Computed values

Crystal & Space group & Case & Functional & Result & measured \\
\hline
Ta2VN3 & P-6 & - & GGA-PBEsol & E_form -1.27 eV/atom & - \\
L12 Ni3Au & - & - & DFT-LDA & lowest Γ-point phonon frequency excluding acoustic modes (imaginary reported as negative) 143.4 1/cm & - \\
nitratine (sodium nitrate) & R-3c, No. 167 & +0.75% biaxial strain in the (0001) plane & GGA-PBE & average volume per atom 13.3 Å3/atom & unstrained NaNO3 (R-3c): volume = 12.48 Å³/atom (293 K, diffraction) \\
tantalum pentoxide & Cmmm, No. 65 & -1% biaxial strain in the (001) plane & mBJ & theoretical minimum direct band gap 4.056 eV & unstrained Ta2O5 (Amm2): band gap = 4.0 eV (powder, diffuse reflectance) \\